Q: What does HSE06 hybrid DFT give for CuF3 (R-3c) (remark: doubtful)?
A: The volume is 13.0 Å³/atom.

Q: What does HISS+SOC give for Ge5SSeTe3 (Cm) (+2% biaxial strain in the (001) plane)?
A: The volume is 26.4 Å³/atom.

Task: estimate the BLYP result for CdSrBaBr6 (No. 44) (remark: doubtful: it relaxed to a cell whose proportions differ from the given one's by over 8%).
Answer: volume 37.8 Å³/atom

Task: estimate the SevenNet-0 (machine-learned potential) result for Al2La2O2Se3S (No. 26).
Answer: volume 19.9 Å³/atom

Task: estimate the HSE06 hybrid DFT result for Pb7SnSe8 (Fm-3m).
Answer: volume 29.1 Å³/atom

Experimentally, TiO2 (I41/amd) has a volume of 11.36 Å³/atom (diffraction).
Task: estimate the GGA-PBEsol result for anatase titanium(IV) oxide.
Answer: volume 11.3 Å³/atom

Task: estimate the MACE-MPA-0 (machine-learned potential) result for SnIrNiMn (No. 47).
Answer: volume 14.9 Å³/atom

Q: What does HSE06 hybrid DFT give for ZnRhPtTa (No. 119)?
A: The volume is 14.8 Å³/atom.

Task: estimate the HSE06 hybrid DFT result for Al2B3P4Sb (R3m).
Answer: volume 16.3 Å³/atom

Task: estimate the r2SCAN+D3(BJ)-ATM result for Ti5VAu2 (P-4m2).
Answer: volume 15.8 Å³/atom

Q: What does GGA-PBEsol give for AlKSeS (No. 5)?
A: The volume is 31.5 Å³/atom.

Q: What does MACE-MPA-0+D3(BJ) (machine-learned potential) give for WMoSc4N8 (No. 22)?
A: The volume is 12.8 Å³/atom.

Task: estimate the DFT-LDA result for ZnMg3S4 (No. 215).
Answer: volume 21.0 Å³/atom

Q: What does r2SCAN meta-GGA give for PbIn4 (No. 12)?
A: The volume is 27.4 Å³/atom.

Task: estimate the r2SCAN meta-GGA result for Ga2SeS (No. 31) (remark: doubtful: two programs disagree under PBEsol).
Answer: volume 24.6 Å³/atom

Task: estimate the DFT-LDA result for SnPd2Ni (No. 123).
Answer: volume 14.3 Å³/atom